DFT results

r2SCAN+rVV10 predicts that a sheet of 1T'-tungsten ditelluride (space group P21/m) (thickness of 4 layers) has a work function Φ of 4.66 eV. In experiments on WTe2 (Pmn21), the work function is 4.9 eV ((001) face, laser ARPES).
HSE06 predicts that a (0 0 1)-oriented surface of monoclinic W2Sc2C3 (space group C2/m) (slab thickness = 10.3 Å) has a work function Φ of 4.41 eV.
HSE06 gives the (001) surface of Pt2Ni (space group I4/mmm) (11.0 Å film) a work function Φ of 5.59 eV.
PBEsol gives a (1 0 0)-oriented surface of tetragonal CoTa2 (space group I4/mcm) (slab thickness = 9.1 Å) a work function Φ of 3.81 eV.
PBEsol gives a (1 0 0)-oriented surface of tetragonal RuBaP (space group P4/nmm) (slab thickness = 4.0 Å) a work function Φ of 3.54 eV.
PBEsol predicts that a (11-20)-oriented surface of rhombohedral NiPtCoFe (space group R3m) (slab thickness = 7.8 Å) has a work function Φ of 4.75 eV.
BEEF-vdW gives the (11-20) surface of La2Ni2GeSi (space group P-6m2) (4.1 Å film) a work function Φ of 3.78 eV.
r²SCAN gives a (1 1 0)-oriented surface of tetragonal ordered Hf0.5Zr0.5Si (space group P4/mmm) (slab thickness = 8.0 Å) a work function Φ of 4.59 eV.
HSE06 gives the (001) surface of Hf2CrN3 (space group Immm) (18.4 Å film) a work function Φ of 3.77 eV.
LDA gives a (1 1 0)-oriented surface of tetragonal InFeSc2 (space group P4/mmm) (slab thickness = 6.7 Å) a work function Φ of 3.60 eV.
r²SCAN gives a (1 0 0)-oriented surface of orthorhombic CuBa2O3 (space group Immm) (slab thickness = 7.5 Å) a work function Φ of 1.97 eV.
PBEsol predicts that a (0001) film of Ag3Mg (thickness ≈ 7 Å, Cu substituted for the outermost Ag) has a work function Φ of 4.05 eV.
r²SCAN predicts that a (0 1 0)-oriented surface of orthorhombic Au2CoLa5 (space group Pbam) (slab thickness = 12.4 Å) has a work function Φ of 2.62 eV.
PBEsol gives a sheet of rhombohedral Hf3SSe2Te3 (space group R3) (1-layer slab) (remark: doubtful) a work function Φ of 4.81 eV.
r²SCAN predicts that a neutral In vacancy (V_In) (site 3 of 3) in a sheet of ordered In0.875Ga0.125Se (supercell of 32 atoms) (remark: doubtful) has a work function Φ of 5.92 eV.
HSE06 gives a (11-20)-oriented surface of hexagonal SnTa4C2As (space group P-6m2) (slab thickness = 8.1 Å) a work function Φ of 4.22 eV.
HSE06 predicts that a (1 0 0)-oriented surface of tetragonal WVTi (space group P4/nmm) (slab thickness = 9.3 Å) has a work function Φ of 3.82 eV.
HSE06 gives a (1 1 0)-oriented surface of tetragonal Ni4PtFeMn4 (space group P4/m) (slab thickness = 18.8 Å) a work function Φ of 3.64 eV.
BEEF-vdW predicts that the (110) surface of Sc2IrCo (space group Fm-3m) (4.4 Å film) (remark: doubtful: the cells may be in different spin or electronic states, so their differences needn't come from the stated change) has a work function Φ of 3.83 eV.
LDA predicts that the (001) surface of Ca3Ga4Si2 (space group C2/m) (16.5 Å film) has a work function Φ of 3.92 eV.
PBEsol gives a (1 1 0)-oriented surface of tetragonal WVGeSi3 (space group P4mm) (slab thickness = 9.0 Å) a work function Φ of 4.33 eV.
r²SCAN gives a (1 0 0)-oriented surface of tetragonal In3Ag2 (space group P4/mbm) (slab thickness = 3.7 Å) (remark: doubtful) a work function Φ of 3.91 eV.
PBEsol predicts that the (11-20) surface of Hf4C2SiGe (space group P-6m2) (6.5 Å film) (remark: doubtful: the cell's symmetry or starting geometry may have kept it from a lower structure) has a work function Φ of 3.40 eV.
BEEF-vdW predicts that the (110) surface of Rh4PtAl5 (space group P4/mmm) (8.3 Å film) has a work function Φ of 4.93 eV.
r²SCAN predicts that a (1 1 0)-oriented surface of cubic InPdPtSc (space group F-43m) (slab thickness = 9.2 Å) has a work function Φ of 4.09 eV.
rev-vdW-DF2 predicts that the (100) surface of SrAg2GeSi (space group I4mm) (6.6 Å film) has a work function Φ of 4.06 eV.
r²SCAN gives a (1 1 0)-oriented surface of tetragonal ZnNiTi4 (space group P4/mmm) (slab thickness = 6.3 Å) a work function Φ of 3.99 eV.
r²SCAN predicts that a (0 1 0)-oriented surface of orthorhombic WSi2C3 (space group Imm2) (slab thickness = 19.1 Å) has a work function Φ of 5.33 eV.
optB88-vdW predicts that a (1 0 0)-oriented surface of tetragonal Nb5SiAs2 (space group I4/mcm) (slab thickness = 10.0 Å) has a work function Φ of 4.43 eV.
PBEsol predicts that a (11-20)-oriented surface of rhombohedral Ni3Pd2Co2 (space group R3m) (slab thickness = 5.1 Å) has a work function Φ of 4.68 eV.
HSE06 gives a (0 1 0)-oriented surface of orthorhombic Y3Si (space group Pnma) (slab thickness = 13.6 Å) a work function Φ of 3.06 eV.
PBEsol gives a (0 1 0)-oriented surface of orthorhombic Zn2AuCa (space group Cmcm) (slab thickness = 9.9 Å) a work function Φ of 2.90 eV.